When rock salt tin arsenide [Fm-3m] (external pressure of 3 GPa) is calculated with PBEsol, the elastic stiffness constant C<sub>44</sub> is 22.39 GPa, the ν<sub>VRH</sub> is 0.311, the polycrystalline longitudinal sound velocity is 4.404 km/s, the transverse sound velocity v<sub>t</sub> of the polycrystalline aggregate is 2.308 km/s and the elastic Debye temperature θ<sub>D</sub> is 272.3 K. In experiments on SnAs (Fm-3m) at ambient pressure, the Debye temperature is 204 K (single crystal, calorimetric, T^3 term of low-temperature specific heat).
We ran PET-OMAD-S (machine-learned potential) on AlCu<sub>2</sub>BSe<sub>4</sub> [I-4] and found that its elastic stiffness constant C<sub>44</sub> is 46.37 GPa, its ν<sub>VRH</sub> is 0.318, its polycrystalline longitudinal sound velocity is 4.887 km/s, its transverse sound velocity v<sub>t</sub> of the polycrystalline aggregate is 2.523 km/s and its elastic Debye temperature θ<sub>D</sub> is 315.9 K.
When HgSn2Se2Te [P3m1] is calculated with PET-OMAD-S (machine-learned potential), the elastic stiffness constant C<sub>44</sub> is 3.35 GPa, the ν<sub>VRH</sub> is 0.451, the polycrystalline longitudinal sound velocity is 2.793 km/s, the transverse sound velocity v<sub>t</sub> of the polycrystalline aggregate is 0.834 km/s and the elastic Debye temperature θ<sub>D</sub> is 95.03 K.
When magnesium polonide (MgPo) [F-43m] is calculated with PBEsol, the elastic stiffness constant C<sub>44</sub> is 12.94 GPa, the ν<sub>VRH</sub> is 0.363, the polycrystalline longitudinal sound velocity is 2.837 km/s, the transverse sound velocity v<sub>t</sub> of the polycrystalline aggregate is 1.317 km/s and the elastic Debye temperature θ<sub>D</sub> is 133.2 K.
We ran HSE06 on AlNiRuMg [F-43m] and found that its elastic stiffness constant C<sub>44</sub> is 106.5 GPa, its ν<sub>VRH</sub> is 0.245, its polycrystalline longitudinal sound velocity is 6.561 km/s, its transverse sound velocity v<sub>t</sub> of the polycrystalline aggregate is 3.815 km/s and its elastic Debye temperature θ<sub>D</sub> is 534.7 K.
We ran PET-MAD-S 1.6 (machine-learned potential) on NaAgF2 [P63/mmc] and found that its elastic stiffness constant C<sub>44</sub> is 14.45 GPa, its ν<sub>VRH</sub> is 0.368, its polycrystalline longitudinal sound velocity is 3.932 km/s, its transverse sound velocity v<sub>t</sub> of the polycrystalline aggregate is 1.794 km/s and its elastic Debye temperature θ<sub>D</sub> is 255.0 K.
When Fr<sub>3</sub>TeSe [P-6] is calculated with PET-MAD-S 1.6 (machine-learned potential) (remark: doubtful), the elastic stiffness constant C<sub>44</sub> is 9.46 GPa, the ν<sub>VRH</sub> is 0.342, the polycrystalline longitudinal sound velocity is 1.941 km/s, the transverse sound velocity v<sub>t</sub> of the polycrystalline aggregate is 0.951 km/s and the elastic Debye temperature θ<sub>D</sub> is 88.22 K.
We ran PET-OMat-S (machine-learned potential) on In<sub>3</sub>WTi<sub>4</sub> [P4/mmm] and found that its elastic stiffness constant C<sub>44</sub> is 74.83 GPa, its ν<sub>VRH</sub> is 0.293, its polycrystalline longitudinal sound velocity is 4.589 km/s, its transverse sound velocity v<sub>t</sub> of the polycrystalline aggregate is 2.485 km/s and its elastic Debye temperature θ<sub>D</sub> is 311.3 K.
We ran MACE-MPA-0 (machine-learned potential) on SnAg<sub>2</sub>BeTe<sub>4</sub> [I-4] and found that its elastic stiffness constant C<sub>44</sub> is 19.96 GPa, its maximum zone-centre phonon frequency ω<sub>max</sub> of the modelled cell is 440.1 1/cm, its ν<sub>VRH</sub> is 0.344, its polycrystalline longitudinal sound velocity is 3.213 km/s, its transverse sound velocity v<sub>t</sub> of the polycrystalline aggregate is 1.566 km/s and its elastic Debye temperature θ<sub>D</sub> is 166.8 K.
We ran PBEsol on AlInO<sub>2</sub> [P6<sub>3</sub>/mmc] and found that its elastic stiffness constant C<sub>44</sub> is 55.18 GPa, its ν<sub>VRH</sub> is 0.252, its polycrystalline longitudinal sound velocity is 6.817 km/s, its transverse sound velocity v<sub>t</sub> of the polycrystalline aggregate is 3.925 km/s and its elastic Debye temperature θ<sub>D</sub> is 571.1 K.
We ran PET-OMAD-S (machine-learned potential) on Co<sub>2</sub>RuSi<sub>3</sub> [P4/mmm] and found that its elastic stiffness constant C<sub>44</sub> is 95.73 GPa, its ν<sub>VRH</sub> is 0.333, its polycrystalline longitudinal sound velocity is 6.855 km/s, its transverse sound velocity v<sub>t</sub> of the polycrystalline aggregate is 3.430 km/s and its elastic Debye temperature θ<sub>D</sub> is 514.2 K.
We ran PET-OMAD-S (machine-learned potential) on Mg2AgAlSe4 [I-42m] and found that its elastic stiffness constant C<sub>44</sub> is 20.37 GPa, its ν<sub>VRH</sub> is 0.359, its polycrystalline longitudinal sound velocity is 4.205 km/s, its transverse sound velocity v<sub>t</sub> of the polycrystalline aggregate is 1.971 km/s and its elastic Debye temperature θ<sub>D</sub> is 225.6 K.
We ran PBEsol on GaAg<sub>2</sub>LaS<sub>4</sub> [I-4] and found that its elastic stiffness constant C<sub>44</sub> is 0.25 GPa.
When Zn<sub>5</sub>Se<sub>4</sub>Te [R3m] is calculated with PET-OMAD-S (machine-learned potential), the elastic stiffness constant C<sub>44</sub> is 22.77 GPa, the ν<sub>VRH</sub> is 0.305, the polycrystalline longitudinal sound velocity is 4.135 km/s, the transverse sound velocity v<sub>t</sub> of the polycrystalline aggregate is 2.189 km/s and the elastic Debye temperature θ<sub>D</sub> is 254.5 K.
We ran PET-MAD-S 1.6 (machine-learned potential) on Al<sub>3</sub>W<sub>2</sub> [P4/m] and found that its elastic stiffness constant C<sub>44</sub> is 84.62 GPa, its ν<sub>VRH</sub> is 0.378, its polycrystalline longitudinal sound velocity is 4.688 km/s, its transverse sound velocity v<sub>t</sub> of the polycrystalline aggregate is 2.073 km/s and its elastic Debye temperature θ<sub>D</sub> is 282.0 K.
We ran PBEsol on Ag<sub>3</sub>K<sub>2</sub>RbSb<sub>2</sub> [R-3m] and found that its elastic stiffness constant C<sub>44</sub> is 13.69 GPa, its maximum zone-centre phonon frequency ω<sub>max</sub> of the modelled cell is 206.0 1/cm, its mixing energy relative to K<sub>3</sub>Ag<sub>3</sub>Sb<sub>2</sub> and Rb<sub>3</sub>Ag<sub>3</sub>Sb<sub>2</sub> in the R-3m structure is -12.24 meV/atom, its ν<sub>VRH</sub> is 0.270, its polycrystalline longitudinal sound velocity is 2.759 km/s and its transverse sound velocity v<sub>t</sub> of the polycrystalline aggregate is 1.550 km/s.
When AlZn<sub>2</sub>RbS<sub>4</sub> [I-42m] is calculated with PET-MAD-S 1.6+D3(BJ) (machine-learned potential), the elastic stiffness constant C<sub>44</sub> is 20.79 GPa, the ν<sub>VRH</sub> is 0.357, the polycrystalline longitudinal sound velocity is 4.543 km/s, the transverse sound velocity v<sub>t</sub> of the polycrystalline aggregate is 2.139 km/s and the elastic Debye temperature θ<sub>D</sub> is 255.3 K.
When Al<sub>5</sub>PSb<sub>4</sub> [I-4] is calculated with PET-OMat-S+D3(BJ) (machine-learned potential), the elastic stiffness constant C<sub>44</sub> is 42.44 GPa, the ν<sub>VRH</sub> is 0.274, the empirical-model Hv is 4.832 GPa, the polycrystalline longitudinal sound velocity is 5.059 km/s, the transverse sound velocity v<sub>t</sub> of the polycrystalline aggregate is 2.823 km/s and the elastic Debye temperature θ<sub>D</sub> is 311.9 K.
When In<sub>3</sub>NaSb<sub>2</sub>Te<sub>2</sub> [P-4m2] is calculated with SevenNet-0 (machine-learned potential), the elastic stiffness constant C<sub>44</sub> is 11.77 GPa, the ν<sub>VRH</sub> is 0.330, the polycrystalline longitudinal sound velocity is 2.943 km/s, the transverse sound velocity v<sub>t</sub> of the polycrystalline aggregate is 1.481 km/s and the elastic Debye temperature θ<sub>D</sub> is 146.6 K.
When Zn<sub>4</sub>CsP<sub>2</sub>As [P4/mmm] is calculated with PBEsol, the elastic stiffness constant C<sub>44</sub> is 21.87 GPa, the ν<sub>VRH</sub> is 0.243, the polycrystalline longitudinal sound velocity is 3.850 km/s, the transverse sound velocity v<sub>t</sub> of the polycrystalline aggregate is 2.243 km/s and the elastic Debye temperature θ<sub>D</sub> is 267.1 K.
We ran PET-OMAD-S (machine-learned potential) on InCu<sub>2</sub>Au [P4/mmm] and found that its elastic stiffness constant C<sub>44</sub> is 46.03 GPa, its ν<sub>VRH</sub> is 0.393, its polycrystalline longitudinal sound velocity is 3.583 km/s, its transverse sound velocity v<sub>t</sub> of the polycrystalline aggregate is 1.506 km/s and its elastic Debye temperature θ<sub>D</sub> is 205.4 K.
When GeSi4C4Sn [I-4] is calculated with PET-OMAD-S (machine-learned potential), the elastic stiffness constant C<sub>44</sub> is 148.0 GPa, the ν<sub>VRH</sub> is 0.204, the empirical-model Hv is 17.61 GPa, the polycrystalline longitudinal sound velocity is 8.379 km/s, the transverse sound velocity v<sub>t</sub> of the polycrystalline aggregate is 5.106 km/s and the elastic Debye temperature θ<sub>D</sub> is 713.1 K.
We ran SevenNet-l3i5 (machine-learned potential) on PdMgO<sub>3</sub> [P6<sub>3</sub>22] and found that its elastic stiffness constant C<sub>44</sub> is 30.03 GPa, its ν<sub>VRH</sub> is 0.306, its polycrystalline longitudinal sound velocity is 5.604 km/s, its transverse sound velocity v<sub>t</sub> of the polycrystalline aggregate is 2.961 km/s and its elastic Debye temperature θ<sub>D</sub> is 435.8 K.
We ran MACE-MPA-0 (machine-learned potential) on ZnPtSr<sub>2</sub> [R3m] and found that its elastic stiffness constant C<sub>44</sub> is 7.59 GPa, its ν<sub>VRH</sub> is 0.295, its polycrystalline longitudinal sound velocity is 2.639 km/s, its transverse sound velocity v<sub>t</sub> of the polycrystalline aggregate is 1.422 km/s and its elastic Debye temperature θ<sub>D</sub> is 146.6 K.